DFT results

Within MACE-MPA-0 (machine-learned potential), tetragonal gallium aluminum arsenide Ga5AlAs6 [No. 115] (at 6 GPa) is found to have a volume of 21.9 Å³ per atom.

Within DFT (LDA), tetragonal Au-Pd-In compound Au2PdIn [No. 123] (-3% biaxial strain in the (001) plane) is found to have a volume of 16.6 Å³ per atom.

orthorhombic Li-Mg-Ti compound LiMg14Ti [No. 38] was studied in DFT-PBEsol, where its volume equals 21.7 Å³ per atom.

Within SevenNet-0 (machine-learned potential), monoclinic yttrium oxide Y2O3 [No. 12] (at 2 GPa) is found to have a volume of 13.7 Å³ per atom. Experimentally, Y2O3 (Ia-3) at ambient pressure has a volume of 14.87 Å³/atom (diffraction).